Na2GeO2 (P212121) by SevenNet-l3i5+D3(BJ) (machine-learned potential) => ΔHf -1.57 eV atom⁻¹
intermetallic AuAgSn3 (C2) by revPBE (remark: doubtful: it includes the strain energy of another functional's geometry) => ΔHf -0.01 eV atom⁻¹
CaCu5-type SrCu5 (P6/mmm) by r²SCAN (remark: doubtful: it includes the strain energy of another functional's geometry) => ΔHf -0.05 eV atom⁻¹
manganese ruthenium silicide MnRu3Si3 (Pnma) by GGA-PBE => ΔHf -0.46 eV atom⁻¹
Co2NiPtCu4 (P4mm) by GGA-PBE => ΔHf 0.04 eV atom⁻¹
potassium tin arsenide KSnAs (P63/mmc) by r²SCAN (remark: doubtful: it includes the strain energy of another functional's geometry) => ΔHf -0.23 eV atom⁻¹
intermetallic LiIrIn2 (Fm-3m) by GGA-PBEsol => ΔHf -0.34 eV atom⁻¹
ScInAlGaN4 (P2/m) by PET-OMat-S (machine-learned potential) => ΔHf -0.66 eV atom⁻¹
platinum palladium nickel silicide Pt2PdNiSi4 (Pm) by revPBE => ΔHf -0.56 eV atom⁻¹
magnesium cadmium mercury selenide MgCdHgSe3 (P3m1) by r²SCAN => ΔHf -0.82 eV atom⁻¹
Ag5Cl3I2 (Immm) by GGA-PBE (remark: doubtful: it includes the strain energy of another functional's geometry) => ΔHf -0.39 eV atom⁻¹
intermetallic TiCo (P-6m2) by DFT-LDA (remark: doubtful: it includes the strain energy of another functional's geometry) => ΔHf -0.06 eV atom⁻¹; vs observed: TiCo (Pm-3m): formation enthalpy -82.6 kJ/mol, or -0.428 eV/atom (298 K, direct synthesis calorimetry)